| formula | symmetry | functional | result | observed |
|---|---|---|---|---|
| LiCaBi | Pnma | r2SCAN | heat of formation -0.97 eV atom⁻¹ | - |
| cubic Co₅GaS₈(311) surface | No. 216 | r2SCAN | specific surface energy 0.91 J/m² | - |
| triclinic Na₇Al₃O₈ | No. 2 | r2SCAN+rVV10 | bulk modulus K 69 GPa | - |
| monoclinic Fe₃Ir₈(113) surface | No. 12 | r2SCAN+rVV10 | work function φ 5.32 eV | - |
| tetragonal Ag₃SiTe₄ | No. 121 | r2SCAN+rVV10 | heat of formation -0.05 eV atom⁻¹ | - |
| antiperovskite MgCo₃C | - | r2SCAN | heat of formation 0.05 eV atom⁻¹ | - |
| alpha-AgGaO₂ | - | r2SCAN | heat of formation -1.42 eV atom⁻¹ | - |
| trigonal CaZn₂N₂ | No. 164 | r2SCAN | r2SCAN-calculated ε_inf 6.99 | - |
| tetragonal AlAsO₄ | No. 109 | r2SCAN | magnetic moment 0.00 μ_B/atom | - |
| monoclinic GeSi₂Se₆ | No. 15 | DD-RSH-CAM with spin-orbit coupling | calculated energy gap 2.45 eV | - |
| rhombohedral BaSr₄O₅ | No. 166 | G₀W₀@r2SCAN | offset of the lowest direct bandgap above the fundamental bandgap in one-shot GW before excitonic corrections 0.06 eV | - |
| monoclinic RaBi₂Mo₄O₁₆ | No. 15 | r2SCAN+rVV10 | bulk modulus K 52 GPa | - |
| trigonal Fe₄CoAl(0001) surface | No. 156 | r2SCAN | specific surface energy 2.46 J/m² | - |
| cubic ZrOS | No. 198 | r2SCAN | cell volume per atom 15.6 Å³/atom | volume = 15.40 Å³/atom (diffraction) |
| orthorhombic LiNiPO₄(011) surface | No. 62 | r2SCAN+U | specific surface energy 1.00 J/m² | - |
| Ca2Nb2O7 | P21 | r2SCAN | magnetic moment 0.00 μ_B/atom | - |
| rhombohedral Co₄GaGe₃ | No. 146 | r2SCAN with spin-orbit coupling in second variation | orbital moment mL of the most magnetic atom calculated with r²SCAN 0.018 μ_B | - |
| tetragonal LaMn₄Si₂ | No. 136 | r2SCAN | maximum local magnetic moment 3.66 μ_B; saturation magnetic polarisation Js 0.00 T; absolute spin polarisation at the Fermi level 0.00 %; energy by which FM order is favored over the best competing order -198 meV per magnetic atom | - |
| Ca3SiBr2 | C2/m | r2SCAN+rVV10 | crystal density 2.96 g cm⁻³; energy above the convex hull of competing phases 29 meV per atom; cohesion energy 3.81 eV atom⁻¹ | - |
| rhombohedral SmYS₂ | No. 166 | r2SCAN | modulus of rigidity 45.3 GPa; E-modulus 118 GPa | - |
| orthorhombic Ge₃C₆O₆N₂H₁₄ | No. 18 | G0W0 with spin-orbit coupling | calculated energy gap 6.83 eV | - |
| cubic TiSb₁₂O₂₀ | No. 197 | HSE06 | calculated smallest direct gap 3.71 eV | - |
| monoclinic ZrMoO₅ | No. 15 | r2SCAN | cell volume per atom 16.5 Å³/atom | - |
| Zr3TlC2 | P63/mmc | r2SCAN | heat of formation -0.86 eV atom⁻¹ | - |